DFT results

ordered Zr<sub>0.5</sub>Ti<sub>0.5</sub>TaN<sub>2</sub> (Pmm2), under biaxial strain of +1% in the (001) plane | PET-OMAD-S (machine-learned potential) | cell volume per atom 11 Å^3/atom
SnW<sub>3</sub> (Pm-3n) | WC | mean density of states in a window of roughly ±0.2 eV centred on E<sub>F</sub> 0.500 states/eV per atom
BaO<sub>6</sub>PbTi<sub>2</sub> (Cm) | r²SCAN | ρ 6.972 g cm⁻³ | mean NN distance 2.033 Å | a-axis lattice constant 5.725 Å | unit-cell edge length b 5.662 Å | unit-cell parameter c 7.881 Å | β angle of the conventional unit cell 90.00 deg
Al<sub>5</sub>Mn<sub>4</sub>Pd (P4/mmm) | LDA | mean density of states in a window of roughly ±0.2 eV centred on E<sub>F</sub> 0.561 states/eV per atom | spin polarization ratio near the Fermi energy -41.43 % | maximum site-projected spin moment 2.044 μB
Pd<sub>2</sub>S<sub>3</sub> (R-3) | LAK | mean density of states in a window of roughly ±0.2 eV centred on E<sub>F</sub> 0.354 states/eV per atom
In<sub>2</sub>Ni<sub>4</sub>SbSn (Pm), same cell size and shape as Cu<sub>4</sub>In<sub>2</sub>SnSb | PBEsol | mean density of states in a window of roughly ±0.2 eV centred on E<sub>F</sub> 0.599 states/eV per atom
BiK<sub>2</sub>Mg<sub>2</sub>Sb (I-4m2) | HSE06 | cell volume per atom 33 Å^3/atom
LuNSc<sub>2</sub>Zn (P4/mmm) | r²SCAN | single-crystal elastic constant C33 234.1 GPa | single-crystal elastic constant C44 84.10 GPa | ν<sub>H</sub> 0.195 | longitudinal wave speed c<sub>L</sub> in a polycrystal 5.844 km/s | transverse sound velocity v<sub>t</sub> of the polycrystalline aggregate 3.598 km/s | θ<sub>D</sub> from elastic constants 452.8 K
Mg<sub>5</sub>OSe<sub>4</sub> (Immm) | HSE12 | calculated E<sub>g</sub> (direct) 2.628 eV | direction-averaged hole mass m<sub>h</sub> (harmonic mean) 0.463 mₑ
MnTeS2 (R-3m), +1% biaxial strain in the (0001) plane | PBEsol | out-of-plane strain ε<sub>⊥</sub> for the (0001) orientation -0.534 %
ordered Sr<sub>2</sub>AsCl<sub>0.5</sub>Br<sub>0.5</sub> (P-1), P-1-ordered | r²SCAN | average electron effective mass 0.45 mₑ
Mg7Ga (P-6m2) | SCAN | formation energy per atom 0.0 eV atom⁻¹
MgNi<sub>9</sub>Y<sub>2</sub> (R3m), (10-10) biaxial strain, ε<sub>∥</sub> = +1.5%, ε<sub>⊥</sub> = 0 | r²SCAN | magnetization M 0.2 μB/atom
C<sub>2</sub>H<sub>7</sub>N<sub>3</sub>S<sub>2</sub> (P-1), pressure: 3 GPa | LDA (remark: doubtful: the cell may not be fully relaxed) | calculated E<sub>g</sub> (direct) 1.287 eV
Mn3AsCl2Br (Pm) | HSE06 | magnetization M 2.1 μB/atom
S<sub>2</sub>SeTe<sub>3</sub>Ti<sub>3</sub> (R3) | r²SCAN+D3(BJ) | cell volume per atom 24 Å^3/atom
AuIn<sub>4</sub>La<sub>12</sub>Pd (P-62m), under biaxial strain of -1.5% in the (0001) plane | PBEsol | mean density of states in a window of roughly ±0.4 eV centred on E<sub>F</sub> 1.201 states/eV per atom | mean in-plane stress σ<sub>∥</sub> (positive = tensile) -0.821 GPa
Ga<sub>2</sub>Se<sub>2</sub>Te (I4<sub>1</sub>md), under biaxial strain of -1% in the (100) plane | MACE-MPA-0 (machine-learned potential) | cell volume per atom 30 Å^3/atom; vs experiment: unstrained Ga2Se2Te (I41md): volume = 28.26 Å³/atom (diffraction)
K<sub>2</sub>N<sub>4</sub>TiW (I-4) | MS-PBEl | direction-averaged hole mass m<sub>h</sub> (harmonic mean) 0.868 mₑ
ordered Mg<sub>0.5</sub>Hg<sub>0.5</sub>S<sub>0.75</sub>Se<sub>0.25</sub> (Cmm2) | GAM | cell volume per atom 26 Å^3/atom
stannite Cu2ZnGeS4 (I-42m), +3% uniaxial strain along [001] | N12 | strong-absorption edge at α = 10 × 10⁴ cm⁻¹ 1.965 eV | reflectance R at λ = 589 nm 26.68 % | 589 nm refractive index 3.022 | imaginary part of the refractive index at 589 nm 0.557 | 193 nm refractive index 2.590 | imaginary part of the refractive index at 193 nm 1.659; vs experiment: unstrained Cu2ZnGeS4 (I-4): refractive index = 2.65 (at 886 nm, variable-angle spectroscopic ellipsometry)
NiSi<sub>3</sub>Ti (Cmmm) | r²SCAN+rVV10 | cell volume per atom 14 Å^3/atom
CaCu<sub>2</sub>LaPb<sub>2</sub> (P-3m1) | HSE06 | cell volume per atom 25 Å^3/atom
NbTa<sub>2</sub>W<sub>8</sub> (C2/m) | r²SCAN | minimum distance from W to its nearest neighbors 2.749 Å | maximum distance from W to its first-shell neighbors 2.797 Å